ZnSnN$_{2}$ (zinc tin nitride) (Pmc2$_{1}$)
functional: r2SCAN+rVV10
density ρ: 6.59 g cm⁻³
decomposition energy (negative if stable): -103 meV/atom
energy of cohesion: 3.81 eV per atom

CdInAsTe (Pmn2$_{1}$), Cd vacancy
functional: r2SCAN+rVV10, against HSE06's band edges
energy separation between the deepest defect level and the nearest band edge: 0.38 eV

TlNbB2O6 (Pna21)
functional: HSE
theoretical minimum direct band gap: 4.88 eV
theoretical E$_{gap}$ with SO coupling: 4.69 eV

CaFeMoSb$_{2}$(PO$_{4}$)$_{6}$ (R3), (01$\bar{1}$2) slab
functional: r2SCAN+U
remark: may be polar
specific surface energy: 0.9 J m⁻²

NbTeCl (C2/m), (401) slab
functional: r2SCAN+D4
specific surface energy: 0.2 J m⁻²

ordered MnGe$_{0.75}$Si$_{0.25}$ (R3)
functional: r²SCAN
density ρ: 7.34 g cm⁻³
decomposition energy (negative if stable): 113 meV/atom
energy of cohesion: 3.76 eV per atom
total density of states (TDOS) at E$_{F}$: 0.45 per eV per atom

Zr6Ga2C (P21/c)
functional: r²SCAN
G: 53 GPa
elastic modulus (E): 137 GPa

Ba$_{3}$CaTi$_{4}$O$_{12}$ (Im$\bar{3}$m)
functional: HSE
theoretical E$_{gap}$: 3.3 eV

KCu$_{4}$Sn$_{2}$ (R$\bar{3}$m)
functional: r2SCAN+rVV10, with faces that a learned potential relaxed and DFT didn't
5 nm particle formation energy from slabs optimized with a machine learning potential rather than DFT: 0.070 eV per atom

sarcopside ferrous phosphate (P2$_{1}$/c)
functional: r2SCAN+U
mean atomic volume: 12 Å³/atom
experiment: volume 11.48 Å³/atom (10 K, diffraction)

Rh$_{5}$Si$_{4}$ (P2$_{1}$/m), (010) slab
functional: r²SCAN
specific surface energy: 1.8 J m⁻²

VPt$_{4}$ (I4/m)
functional: PBEsol, with faces that a learned potential relaxed and DFT didn't
5 nm particle formation energy from slabs optimized with a machine learning potential rather than DFT: -0.089 eV per atom